| crystal | symmetry | case | theory | remark | result | measured |
|---|---|---|---|---|---|---|
| haydeeite (MgH₆Cu₃O₆Cl₂) | - | P_O center, 1/18 substitution | HSEsol | - | calculated widest gap near the Fermi level 1.815 eV; calculated gap between filled and empty levels 1.815 eV; net spin moment of the cell 8 μB; largest spin moment on one atom 0.766 μB | - |
| GeBi₄S₇ | Cm, no. 8 | As_Bi center (site 2 of 4), 1/12 substitution | HSE06 hybrid DFT | - | calculated widest gap near the Fermi level 1.377 eV; calculated gap between filled and empty levels 1.377 eV | - |
| BiSeI | P2₁/m, no. 11 | Br_I center, 1/8 substitution | mBEEF | - | calculated widest gap near the Fermi level 1.641 eV; calculated gap between filled and empty levels 1.641 eV | BiSeI (Pnma): optical gap 1.29 eV (roughly, at an unstated temperature, by diffuse reflectance, on a single crystal) |
| YScO3 | Pnma | Hf substituting for Y, 1 in 8 | DSH | - | calculated widest gap near the Fermi level 5.491 eV; calculated gap between filled and empty levels 1.946 eV; net spin moment of the cell 1 μB; largest spin moment on one atom 0.258 μB | YScO3 (phase not stated): band gap 5.8 eV (film, co-sputtered on Ge) |
| Cd₃HgSe₄ | Pm, no. 6 | P_Se center (site 3 of 4), 6.25% P doping | HSE06 hybrid DFT | - | calculated widest gap near the Fermi level 0.977 eV; calculated gap between filled and empty levels 0.000 eV | - |
| KLi₂SbSe₄ | I4̄2m, no. 121 | Bi_Se center, 1/16 substitution | MS1 | - | calculated widest gap near the Fermi level 1.043 eV; calculated gap between filled and empty levels 0.000 eV | - |
| InAl3P3Sb | R3m | neutral In vacancy, 32-atom cell | vdW-DF2 | doubtful: the moment doesn't fit the electron count, so bands are partly filled on this k-mesh | calculated widest gap near the Fermi level 1.008 eV; calculated gap between filled and empty levels 0.000 eV | - |
| In8Te2Se3S3 | Pm | Zn substituting for In (site 3 of 8), 1 in 16 | r2SCAN meta-GGA | - | calculated widest gap near the Fermi level 0.678 eV; calculated gap between filled and empty levels 0.000 eV | - |